Computed values

formula; space group; system; functional; calculated smallest direct gap [eV]; expt.
Sr₂CdTeO₆; Fm-3m, #225; -; mBEEF; 2.018; Sr2CdTeO6 (P21/c): band gap = 3.8 eV (powder, diffuse reflectance)
Lu₄N₂O₃; C2/m, #12; -; r2SCAN+D3(BJ); 2.423; -
MgCd₂SbClI₂; Pm, #6; -; EV93; 1.102; -
yttrium pyrogermanate; C2/m, #12; (001) in-plane biaxial strain of +1%; DD-RSH-CAM; 7.854; -